Calculated properties

SnTiReTe6 [Cm]; revPBE (remark: doubtful: it includes the strain energy of another functional's geometry); formation energy -0.23 eV/atom
As2P5I3 [Cm], at 8 GPa; r2SCAN+D4; density of states within about 0.2 eV of the Fermi level 0.321 states/eV per atom
ScNbSiGe [Pmc21], constrained to the ScVSiGe lattice; PBEsol; density of states within about 0.2 eV of the Fermi level 0.227 states/eV per atom
ordered Hf0.5Ti0.5VO4 [Cm]; PBEsol; formation energy -2.82 eV/atom
Pb2HfSnO6 [P4/mmm], at 20 GPa; r2SCAN (remark: doubtful); mean electron effective mass 0.28 m_e
B20 NiSi, +3% strain applied along the [110] axis; AM05; density of states within about 0.2 eV of the Fermi level 0.306 states/eV per atom; energy relative to the unstrained cell 3.772 meV/atom; uniaxial stress, positive in tension 3.134 GPa
InGaAl2P4 [Pm]; r2SCAN; density 3.482 g/cm³; mean distance to the nearest neighbour 2.382 Å; lattice constant a 6.463 Å; lattice constant b 3.924 Å; lattice constant c 13.63 Å; β of the conventional cell 90.00 °
Sc2BiAlO6 [R3], constrained to the Sc2InAlO6 lattice; r2SCAN; mean electron effective mass 0.80 m_e
A7 Sb; SevenNet-l3i5 (machine-learned potential); lowest optical phonon at the zone centre (negative if imaginary) 94.82 cm⁻¹
TaVMoO8 [Cm], biaxially strained by -2.25% in the (010) plane; PBEsol; theoretical band gap 1.11 eV
Si2GeSn [Pmm2], +1% uniaxial strain along [001]; PBEsol; lattice constant a 4.043 Å; lattice constant b 4.065 Å; lattice constant c 5.841 Å; density 4.281 g/cm³; mean distance to the nearest neighbour 2.451 Å; shortest distance from Sn to its first shell of neighbours 2.569 Å
wurtzite InN [P63mc], +2.4% uniaxial strain along [0001]; GFN1-xTB (tight binding); volume 17.6 Å³/atom; vs experiment: unstrained InN (P63mc): volume 15.39 Å³/atom (diffraction)